MgZn2Te3 [No. 119] | PET-OMAD-S (machine-learned potential) | formation energy per atom -0.53 eV/atom
PdPtGe [No. 119] | PET-OMat-S (machine-learned potential) | formation energy per atom -0.44 eV/atom
HgAl2C2 [P-3m1] | DFT-PBEsol | formation energy per atom 0.49 eV/atom
TaMoN2 [P-6m2] | PET-OMat-S (machine-learned potential) | formation energy per atom -0.77 eV/atom
Ti2TaC3 [P-3m1] | PET-OMAD-S (machine-learned potential) | formation energy per atom -0.90 eV/atom
D022 TaAl3 | TPSS (remark: doubtful: it includes the strain energy of another functional's geometry) | formation energy per atom -0.32 eV/atom; vs lab value: formation enthalpy = -95.3 kJ/mol (298 K, Knudsen effusion mass spectrometry)
WNbC2 [No. 44] | DFT-r2SCAN | formation energy per atom -0.23 eV/atom
HfTi2C2N [No. 164] | DFT-PBEsol | formation energy per atom -1.26 eV/atom
HfTaNbN3 [I4mm] | MACE-MPA-0 (machine-learned potential) | formation energy per atom -1.28 eV/atom
B2 RuAl | optB86b-vdW | formation energy per atom -0.62 eV/atom; vs lab value: formation enthalpy = -120 kJ/mol
RuIrNiAl3 [No. 99] | DFT-PBEsol | formation energy per atom -0.79 eV/atom
AuCu3-type LaTl3 | r2SCAN+rVV10 (remark: doubtful: it includes the strain energy of another functional's geometry) | formation energy per atom -0.45 eV/atom; vs lab value: formation enthalpy = -43.27 kcal/mol (AuCu3 type, 298 K, DTA)
TiVMoC2 [R3m] | DFT (LDA) (remark: doubtful: it includes the strain energy of another functional's geometry) | formation energy per atom -0.54 eV/atom
HfZrCAs [No. 156] | RPBE | formation energy per atom -0.81 eV/atom
WRuN [No. 160] | DFT (LDA) | formation energy per atom -0.31 eV/atom
HfTiGe2Si2 [No. 22] | DFT-PBEsol | formation energy per atom -0.55 eV/atom
LiHF2 [R-3m] | DFT-PBE | formation energy per atom -2.33 eV/atom; vs lab value: formation enthalpy = -938.05 kJ/mol
BaIn4 [No. 139] | DFT-PBEsol | formation energy per atom -0.40 eV/atom
MgSiO3 [No. 167] | MACE-MPA-0+D3(BJ) (machine-learned potential) | formation energy per atom -2.76 eV/atom; vs lab value: MgSiO3 (I): formation enthalpy = -1548.9 kJ/mol (298.15 K, HF solution calorimetry)
AuIn2Sn [No. 187] | r2SCAN+SOC (remark: doubtful: it includes the strain energy of another functional's geometry) | formation energy per atom -0.01 eV/atom
MoSiC2 [No. 160] | PET-OMAD-S (machine-learned potential) | formation energy per atom 0.25 eV/atom
ordered In0.5Al0.5N [No. 156] | PET-OMAD-S (machine-learned potential) | formation energy per atom -0.65 eV/atom
ScCuAs2 [No. 129] | DFT (LDA) | formation energy per atom -0.78 eV/atom
NiMo [No. 221] | DFT-PBEsol | formation energy per atom 0.28 eV/atom
Al3SbAs2 [No. 119] | PBEsol+D3 | formation energy per atom -0.31 eV/atom
InB3N4 [P-43m] | MACE-MPA-0 (machine-learned potential) | formation energy per atom -0.14 eV/atom
ScGaAlN3 [No. 107] | DFT (LDA) (remark: doubtful: it includes the strain energy of another functional's geometry) | formation energy per atom -1.39 eV/atom
ordered Si0.5Ge0.5O2 [No. 65] | DFT-PBEsol | formation energy per atom -2.28 eV/atom
HfAg2In [Fm-3m] | PET-OMAD-S (machine-learned potential) | formation energy per atom -0.09 eV/atom
LiZnN [F-43m] | r2SCAN+D3(BJ) | formation energy per atom -0.42 eV/atom; vs lab value: formation enthalpy = -137 kJ/mol, or -0.475 eV/atom (powder, high-temperature oxide melt drop solution calorimetry)
RuMg [No. 187] | DFT (LDA) | formation energy per atom 0.21 eV/atom
ordered Mg0.25Zn0.75O [No. 215] | DFT-PBEsol | formation energy per atom -1.77 eV/atom